Computed values

Compound, Space group, Case, Theory, Remark, Result, lab value
PdSeS(001) slab, No. 14, 11.3-Å-thick slab, PW91, -, work function Φ 5.13 eV, -
Ga₃Te₂Se, No. 8, -, GLLB-SC, -, theoretical lowest direct band-gap energy E_dir 1.192 eV, "Ga3Te2Se (alloy, C2/m): band gap 1.78 eV (nanostructure, room-temperature photoluminescence)"
ScIn₃Ga₂Al₂O₁₂, No. 146, -, MACE-MPA-0+D3(BJ) (machine-learned potential), -, G_VRH 85.21 GPa; aggregate Young's modulus Y (VRH) 219.4 GPa; elastic constant C11 338.0 GPa; elastic constant C12 155.2 GPa; elastic constant C13 96.54 GPa; elastic constant C33 226.2 GPa, -
CsTlI₂(101̄0) slab, No. 164, 13.5-Å-thick slab, HSE06@PBE, -, E_vac − E_VBM 6.06 eV, -
SnSiO4, Pmn21, "(100) surface, 8.9 Å film", PBEsol+D3(BJ), -, E_vac − E_VBM 6.42 eV, -
TiNbCN, No. 160, "Hf(Ti) defect, substituted fraction x = 1/7", DFT (PBEsol), doubtful, substitution energy 0.09 eV, -
Al₃B₃N₃SbP₂, No. 189, -, DFT-LDA, doubtful: it includes the strain energy of another functional's geometry, ΔHf -0.41 eV per atom, -
osbornite (TiN), -, "(001)-oriented surface, 8.5-Å-thick slab", DFT (PBEsol), -, mean density of states in a window of roughly ±0.2 eV centred on EF 0.531 states/eV per atom, -
TaNbN₂, No. 6, -, MACE-MPA-0 (machine-learned potential), -, G_VRH 98.38 GPa; aggregate Young's modulus Y (VRH) 269.6 GPa; ν (Hill average) 0.370; aggregate compressional wave velocity VP 6.586 km/s; polycrystalline transverse sound velocity 2.988 km/s; θD^el 446.0 K, -
In₂Ga₃As₅(112̄0) slab, No. 160, 4.1-Å-thick slab, optB88-vdW, -, electron affinity (EA) 3.65 eV, -
MgZnO2, R-3m, "(11-20) surface, 4.5 Å film", HSE06@PBE, -, theoretical lowest direct band-gap energy E_dir 1.987 eV, "MgZnO2 (alloy, P63mc): band gap 4.5 eV (film)"
tetragonal perovskite CsAgF₃, -, "O(F) defect (5-fold site), 16.7% O doping", DFT (PBE), -, mean density of states in a window of roughly ±0.4 eV centred on EF 0.471 states/eV per atom, -
MgSiO₃(100) slab, No. 12, 6.3-Å-thick slab, DFT (PBE), -, avg. NN distance rNN 1.725 Å; film thickness measured between the outermost atomic centers 5.849 Å; minimum distance between any two atoms 1.635 Å, -
As₂Se₃, -, "neutral V(As) defect in a sheet, 30 atoms per supercell", DFT (PBE), doubtful, E_vac − E_VBM 4.80 eV, -
ZrAl₂Ru₃, No. 164, -, AM05, -, theoretical band gap 0.00 eV, -
WMoTe₄, -, 2D sheet, DFT (PBEsol), "doubtful: the average over energy may be far from the value at the Fermi level itself, and can even change the other way", mean density of states in a window of roughly ±0.4 eV centred on EF 0.262 states/eV per atom, -
GaAl3As4, P1, "neutral Ga vacancy, 32-atom cell, from the pure elements", revTPSS, doubtful: it includes the strain energy of another functional's geometry, formation enthalpy 3.70 eV, -
K₂NaAlAsP, No. 46, -, PET-OMat-S (machine-learned potential), -, ΔHf -0.57 eV per atom, -
C1b NiMnSb, -, -, DFT (PBEsol), -, cell volume per atom 16.4 Å^3/atom, volume 17.35 Å³/atom (diffraction)
TaMoC2, P-6m2, -, DFT (PBEsol), -, elastic constant C13 165.1 GPa; elastic constant C33 825.1 GPa; elastic constant C44 174.3 GPa; ν (Hill average) 0.263; aggregate compressional wave velocity VP 7.118 km/s; polycrystalline transverse sound velocity 4.038 km/s, -
Hf3S2Se2Te2, C2/m, "sheet, 1 layer", PBE+D3(BJ), -, avg. NN distance rNN 2.632 Å; distance between the outermost atomic planes 3.882 Å; lattice parameter along the a axis 3.731 Å; length of lattice vector b 19.42 Å, -
RuO₂(100) slab, No. 136, 11.2-Å-thick slab, DFT (PBE), -, work function Φ 5.65 eV, RuO2 (P42/mnm): work function 5 eV
L12 PdNi₃(111) slab, -, 8.4-Å-thick slab, DFT (PBE), -, magnetization M 0.59 Bohr magnetons per atom, -
Ga₂AlNAs₂, No. 44, "Sn(Ga) defect (next to 4 As), substituted fraction x = 1/10", PBE+D3, doubtful: it includes the strain energy of another functional's geometry, substitution energy 1.04 eV, -
In₂SeS, -, "Te(Se) defect in a sheet, substituted fraction x = 1/9", HSEsol, doubtful, E_vac − E_VBM 6.45 eV, -
TiMoAl₆, No. 12, "neutral V(Al) defect (next to 8 Al, 1 Mo and 3 Ti), 24 atoms per supercell", r2SCAN meta-GGA, -, mean radial shift ⟨Δr⟩ of the defect's first neighbours (negative if inward) -0.038 Å; maximum atomic displacement in the host lattice 0.160 Å, -
Co₂PtNi, No. 47, "neutral Ni(Co) defect, 32-atom supercell, referenced to the pure elements", PET-OMat-S (machine-learned potential), -, formation enthalpy -0.01 eV, -
K₂TaNbO₆, No. 123, "neutral V(O) defect (next to 2 Ta), 30-atom supercell, referenced to the pure elements", DFT (PBE), doubtful: it includes the strain energy of another functional's geometry, formation enthalpy 5.67 eV, -
CdI2-type VTe₂, -, "2D sheet, 2 layers thick", vdW-DF-C09, -, work function Φ 4.79 eV, "VTe2 (P-3m1): work function 4.7 eV (film, 1 layer, (001) face, 300 K, synchrotron photoemission)"
NiCuZn₂(110) slab, No. 47, 6.3-Å-thick slab, DFT (PBEsol), -, avg. NN distance rNN 2.485 Å; film thickness measured between the outermost atomic centers 4.388 Å; minimum distance between any two atoms 2.423 Å, -
HfNbC₂(101̄0) slab, No. 166, 4.6-Å-thick slab, DFT (PBEsol), -, avg. NN distance rNN 2.078 Å; film thickness measured between the outermost atomic centers 3.495 Å; minimum distance between any two atoms 1.988 Å, -
WC-type TaC, No. 187, -, DFT (PBE), -, compression modulus 293 GPa, TaC (Fm-3m): bulk modulus 330 GPa